C4H12AlN (P21/c): calculated and measured properties

### Volume
| source | value | notes |
|---|---|---|
| r2SCAN+D4 | 8.916 Å³/atom | calculated |
| DFT (LDA) | 7.685 Å³/atom | calculated |
| vdW-DF3-opt1 | 8.542 Å³/atom | calculated |
| PET-OMat-S+D3(BJ) (machine-learned potential) | 8.866 Å³/atom | calculated |
| r2SCAN+rVV10 | 8.77 Å³/atom | calculated |
| experiment | 9.71 Å³/atom | 293 K, diffraction |